Simulation summary

[GGA-PBEsol] In₄O₄SeS (P-6m2), (0001) biaxial strain, ε = -1%: volume = 15.0 Å³/atom
[rev-vdW-DF2] ZrTa₂Nb₃N₆ (C2/m), 12 GPa: density of states within about 0.4 eV of the Fermi level = 0.414 states/eV per atom
[r²SCAN] Sn5CdO6 (Cm): theoretical band gap = 0.62 eV
[GGA-PBEsol] Ti₃GeO₈ (P2), in the unit cell of Sn₃GeO₈: hole mass (harmonic mean over directions) = 1.943 m_e
[GGA-PBEsol] SnPbSi2O8 (Pmmm), on the lattice of SnGeSi2O8: electron effective mass = 0.32 m_e
[SevenNet-0 (machine-learned potential)] Ta₂AsP (P-6m2), uniaxially strained by +2% along [11-20]: energy relative to the unstrained cell = 2.934 meV/atom, uniaxial stress, positive in tension = 2.808 GPa
[r²SCAN] Ti₂N₂O (Cmc2₁): formation energy = -2.04 eV/atom
[LAK] MnFeNi6 (P4/mmm): magnetic moment = 1.40 μB/atom
[PBE+D3(BJ)] In2SeS (R3m): bulk modulus = 29 GPa
[GGA-PBEsol] MnFe₄Pt₂Pd₃ (Pm) (remark: doubtful: it includes the strain energy of another functional's geometry): formation energy = -0.09 eV/atom
[PBE+U] Sr₃ZrTi₂O₉ (Cmmm): electron effective mass = 0.63 m_e
[HSEsol] cubic Sr2NiWO6 (Fm-3m): magnetic moment = 0.20 μB/atom
[PBE0] In₄AlP₂Sb₃ (Imm2), (001) biaxial strain, ε = +0.5%: theoretical band gap = 1.19 eV
[rSCAN] tetragonal perovskite BaTiO₃: formation energy = -3.42 eV/atom [experiment: formation enthalpy -1659.8 kJ/mol (298 K)]
[GGA-PBE] SnSi₃Ge₄ (Amm2), (001) biaxial strain, ε = -3%: lowest optical phonon at the zone centre (negative if imaginary) = 40.71 cm⁻¹
[PET-MAD-S 1.6 (machine-learned potential)] B₅N₃P₂ (R3m): bulk modulus = 239 GPa
[r²SCAN] Gd₂Au₂GaBi (P-6m2) (remark: doubtful: it includes the strain energy of another functional's geometry): formation energy = -0.68 eV/atom
[r²SCAN] Sc₂TaBiO₈ (I-4): density = 7.406 g/cm³, mean distance to the nearest neighbour = 1.995 Å, lattice constant a = 5.061 Å, lattice constant c = 10.64 Å, mean distance from the Bi site to its 4 nearest neighbours = 2.031 Å
[GGA-PBEsol] AgCu₂Pt (F-43m), 6 GPa: density of states within about 0.2 eV of the Fermi level = 0.304 states/eV per atom, mean Fermi velocity = 8.215 10⁵ m/s
[GGA-PBEsol] Ba₂TiSnO₆ (Pmm2): lattice constant a = 4.049 Å, lattice constant b = 8.051 Å, lattice constant c = 4.100 Å, density = 6.675 g/cm³, mean distance to the nearest neighbour = 2.127 Å
[r²SCAN+D3(BJ)] AgCu₂Sn (R3m): density of states within about 0.2 eV of the Fermi level = 0.207 states/eV per atom
[GGA-PBEsol] TiMoAl₄ (Amm2), (010) biaxial strain, ε = -2%: longest distance from Al to its first shell of neighbours = 2.849 Å, strain normal to the (010) plane = 2.462 %
[SCAN] MnI2 (C2/m), -0.8% uniaxial strain along [010]: largest spin moment on one atom = 4.450 μB [experiment: unstrained MnI2 (hexagonal, P-3m1): ordered moment 4.6 μB (for Mn, neutron diffraction)]
[GGA-PBEsol] BeO (P4₂/mnm), (001) biaxial strain, ε = +2%: strain normal to the (001) plane = -0.906 %
[SevenNet-l3i5 (machine-learned potential)] LaMnSi₂ (Cmcm), (100) biaxial strain, ε = +2.4%: volume = 19.1 Å³/atom [experiment: unstrained LaMnSi2 (Cmcm): volume 18.86 Å³/atom (293 K, diffraction)]
[SevenNet-0 (machine-learned potential)] HfSi₂GeO₈ (Cm) (remark: without LO-TO splitting): highest zone-center phonon = 935 cm-1
[GGA-PBEsol] wurtzite BP, 7.5 GPa: theoretical smallest direct gap = 2.704 eV [experiment: BP (F-43m): smallest direct gap 4.25 eV (film, photo- and electroreflectance)]
[HSE06@PBE] Mo₂S₃Te, nanosheet, +1.5% equibiaxial in-plane strain: ionization potential = 5.56 eV
[SevenNet-l3i5 (machine-learned potential)] TiHfO₄ (Cmmm), (001) biaxial strain, ε = -0.8%: energy relative to the unstrained cell = 1.595 meV/atom, mean in-plane stress, positive in tension = -2.758 GPa
[GGA-PBEsol] SiGe₇ (P3m1): volume = 22.5 Å³/atom
[GGA-PBE] NiPt₃Si₄ (Pm), (001) biaxial strain, ε = -2.4%: longest distance from Ni to its first shell of neighbours = 2.905 Å, strain normal to the (001) plane = 2.613 %
[PET-MAD-S 1.6 (machine-learned potential)] Zr₅CuPb₃ (P6₃/mcm), (10-10) biaxial strain, ε = +0.5%: volume = 22.1 Å³/atom